Simulation summary

1. MoPtSi [Cmmm, no. 65]: r2SCAN volume 15 Å³ per atom
2. Sr₂Zn₃Al₅ [P4̄m2, no. 115]: r2SCAN lattice constant a 4.339 Å, lattice constant c 11.16 Å, density 4.002 g/cm³, mean distance to the nearest neighbour 2.748 Å, shortest distance from Al to its first shell of neighbours 2.568 Å, longest distance from Al to its first shell of neighbours 2.687 Å
3. ordered WS₁.₇₅Te₀.₂₅ [P3m1, no. 156]: r²SCAN+D3(BJ) calculated band gap 0.3 eV
4. Hf₃SSe₃Te₂ [Cm, no. 8], biaxial ε∥ = +0.8%, (100) plane: r²SCAN+D3(BJ) longest distance from S to its first shell of neighbours 2.536 Å, strain normal to the (100) plane -0.778 %
5. K₄CuAgSbBi [Cm, no. 8]: evGW@r²SCAN calculated smallest direct gap 2.222 eV
6. CsRbSnI₆ [I4̄m2, no. 119]: HSE06 calculated band gap 0.7 eV
7. InAl2B2As5 [P1], P1 order with 63% unlike pairs: MS-PBEl hole mass (harmonic mean over directions) 0.397 m_e
8. TeAsBr [C2/m, no. 12]: rev-vdW-DF2 volume 29 Å³ per atom
9. Co5CuAl4 [P4/mmm]: PBEsol bulk modulus 196 GPa
10. ordered GaSe₀.₇₅S₀.₂₅ [P6₃mc, no. 186]: rev-vdW-DF2 mean electron mass 0.13 electron masses
11. ordered Hf₀.₂₅Ti₀.₇₅Si [Pmmm, no. 47]: LDA density of states within about 0.2 eV of the Fermi level 0.580 states/eV per atom
12. Y2TiCoSi2 [P-4m2]: HSE06 density of states within about 0.2 eV of the Fermi level 0.309 states/eV per atom, spin polarisation near the Fermi level 11.25 %, largest spin moment on one atom 1.829 μB
13. InGa3P4 [P3m1], -1% biaxial strain in the (10-10) plane: r²SCAN+rVV10 lattice constant c 12.81 Å, density 4.413 g/cm³, mean distance to the nearest neighbour 2.361 Å, shortest distance from In to its first shell of neighbours 2.461 Å, longest distance from In to its first shell of neighbours 2.520 Å, strain normal to the (10-10) plane 0.609 %
14. Ba₂AlO₃Br [P4/nmm, no. 129]: MACE-MPA-0 (machine-learned potential) bulk modulus 27 GPa
15. Ca₂NiLi₃Ga₄ [P4̄m2, no. 115]: MACE-MPA-0 (machine-learned potential) bulk modulus 37 GPa
16. Ag₂CoGeSe₄ [Pmn2₁, no. 31], parallel (FM) spin order: LDA calculated band gap 0.0 eV
17. Ti₃WN₆ [Cmc2₁, no. 36], same cell size and shape as Zr₃WN₆: PBEsol (remark: doubtful) hole mass (harmonic mean over directions) 1.470 m_e
18. SrY₂S₃ [P3̄m1, no. 164], P3m1 site ordering, fraction of unlike pairs = 17%: WC (remark: doubtful: a label or description may not fit the structure that was computed) density of states within about 0.4 eV of the Fermi level 0.333 states/eV per atom
19. monoclinic benzene (C6H6) [P21/c]: PET-OMAD-S+D3(BJ) (machine-learned potential) (remark: without LO-TO splitting) top optical phonon 3092 cm⁻¹
20. GdRu₂Si₂ [I4/mmm, no. 139]: HISS calculated band gap 0.0 eV
21. C₅Cl₃MnO₅Sn [P2₁/c, no. 14]: HSEsol calculated smallest direct gap 4.645 eV
22. rhombohedral graphite (carbon) [R3̄m, no. 166], -0.75% strain applied along the [112̄0] axis: r²SCAN+rVV10 volume 9 Å³ per atom [experiment: unstrained C (R-3m): volume 8.74 Å³/atom (diffraction)]
23. HfTi₃CN₂ [P1, no. 1], -0.8% strain applied along the [100] axis: PBEsol volume 11 Å³ per atom
24. Be₂CuScTe₄ [Ama2, no. 40]: PBEsol energy of formation -0.4 eV per atom
25. MgMn2O8 [P-3m1]: DD-RSH-CAM calculated smallest direct gap 4.509 eV
26. C₁₂H₁₂S₄ [P2₁/c, no. 14], pressure: 4 GPa: DD-RSH-CAM calculated band gap 2.6 eV
27. Sn₄Si₃ [R3m, no. 160], biaxial ε∥ = -1%, (0001) plane: r2SCAN strain normal to the (0001) plane 0.469 %
28. Ag₅Au₂ [I4/mmm, no. 139]: r2SCAN (remark: doubtful: the k-mesh, or the interpolation on it, may be too coarse) density of states within about 0.2 eV of the Fermi level 0.223 states/eV per atom
29. Ti₂Cr₂N₃ [I4/mmm, no. 139]: LDA calculated band gap 0.0 eV
30. In₂CdTe₂ [P2₁/m, no. 11]: PET-OMAD-S (machine-learned potential) lowest optical phonon at the zone centre (negative if imaginary) 16.44 cm⁻¹
31. Sr₂ZrRuO₆ [I4/m, no. 87]: SevenNet-0 (machine-learned potential) energy of formation -2.5 eV per atom
32. C₈H₈OSe₂ [P1̄, no. 2], pressure: 1 GPa: rVV10 volume 10 Å³ per atom